First-principles data

When hexagonal Ti<sub>3</sub>AsSe<sub>3</sub> (space group P6<sub>3</sub>/m, no. 176) is calculated with TM, the calculated band gap is 0.00 eV.

As measured, Mg0.5Zn0.5O (alloy) has a band gap of 4.5 eV (film, metastable solid solution). When a (100) slab of orthorhombic ZnMgO<sub>2</sub> (space group Pmma, no. 51) (10.6 Å film) is calculated with HSE12, the calculated band gap is 4.43 eV.

When bulk CoGe (P213) is measured, the band gap is 0 eV (metallic, no gap). When a (001) slab of orthorhombic CoGe (space group Pnma, no. 62) (9.1 Å film) is calculated with r2SCAN+rVV10, the calculated band gap is 0.00 eV.

When a (100) slab of orthorhombic CoCr<sub>5</sub> (space group Cmmm, no. 65) (7.9 Å film) is calculated with r2SCAN (remark: doubtful), the calculated band gap is 0.00 eV.